Simulation summary

With RPBE, we obtain for LaNi2Sn2 (I4/mmm) a volume of 21.7 A^3/atom.
Calculations on cubic BaF2 (biaxially strained by -3% in the (110) plane, cell otherwise fixed) with PW91 (remark: without LO-TO splitting) yield an ω_max(Γ) of 267 cm⁻¹. Experiment gives unstrained BaF2 (fluorite, Fm-3m) a highest zone-centre phonon of 240.9 cm⁻¹ (single crystal, 300 K, Raman spectroscopy).
Calculations on monoclinic CuF2 (P21/c) with PBE (remark: not the ground state) yield a volume of 12.0 A^3/atom. Measurements on it find a volume of 11.45 Å³/atom (diffraction).
Calculations on RuPdTi2Ge4 (Pm, no. 6) with SevenNet-0 (machine-learned potential) yield a volume of 16.2 A^3/atom.
With EAM (force field), we obtain for Co3PtNi3 (R3m, no. 160) (uniaxial [0001] strain of -2%) a volume of 11.5 A^3/atom.
With r2SCAN, we obtain for Mo4InSe8 (F-43m) a net magnetization of 0.08 μ_B/atom.
With PBEsol, we obtain for PtAgCuAl (Pmmm, no. 47) (at a pressure of 9 GPa) a volume of 13.5 A^3/atom.
With r2SCAN+D3(BJ), we obtain for HfPtSe2Te2 (P2/m) a shortest bond length from Se to its first coordination sphere of 2.568 Å and a longest Se–X distance (X = first-shell neighbor) of 2.676 Å.